PET-MAD-S 1.6 (machine-learned potential) run on W2Mo2SeTe7 (Pm), Bi substituting for Te (site 5 of 7), 1 in 14 (remark: doubtful: it includes the strain energy of another functional's geometry) finished: substitution energy = 1.2 eV
DFT (PBEsol) run on Ti5Ge3 (P63/mcm), V substituting for Ti (8-fold site), 5% V finished: unit cell dimension a = 7.486 Å, unit cell dimension c = 5.132 Å, avg. dopant–NN distance (8 neighbors) = 2.596 Å, relative change in volume per atom = -0.736 %
DFT (PBE) run on SrGa2 (strontium digallide) (P6/mmm, no. 191), Ca_Sr, 1 in every 8 substituted finished: electronic density of states near the Fermi level (within about 0.4 eV) = 0.454 states/eV per atom
DFT (PBEsol) run on FeTaO4 (iron(III) tantalate) (C2/m, no. 12) finished: mean atomic volume = 13 Å3/atom
DFT (PBE) run on NaCl-type tin antimonide (110), film 4.3 angstroms in thickness finished: vacuum work function = 4.8 eV
r²SCAN+rVV10 run on Al2Ge2O7 (001) (C2/c, no. 15), film 4.6 angstroms in thickness finished: electron affinity χ = 3.0 eV
DFT (PBEsol) run on Heusler SnMnNi2 finished: net magnetic moment μ = 1.0 μB per atom [measured: saturation moment per atom = 1.012 μB (saturation magnetisation)]
DFT (PBEsol) run on HfO2 (hafnium oxide) (Pbca, no. 61), (001) slab, film 10.1 angstroms in thickness finished: electron affinity χ = 3.7 eV [measured: HfO2 (phase not stated): electron affinity = 2.7 eV]
PET-OMAD-S (machine-learned potential) run on Pb4S2SeTe (R3m), (11-20) surface, 11.0 Å film finished: surface energy γ = 0.5 J/m²
DFT (PBEsol) run on Sn2AgLi2 (001) (I41/amd, no. 141), film 19.8 angstroms in thickness finished: electronic density of states near the Fermi level (within about 0.2 eV) = 0.382 states/eV per atom
DFT (PBEsol) run on NbSiC2 (P63mc, no. 186) finished: electronic density of states near the Fermi level (within about 0.4 eV) = 0.404 states/eV per atom
GW (G0W0 from PBE) run on ordered Mg0.25Zn0.75O (Pm-3m, no. 221) finished: computed VBM–CBM gap = 2.8 eV [measured: Mg0.25Zn0.75O (alloy, P63mc): band gap = 3.83 eV (film, optical absorption)]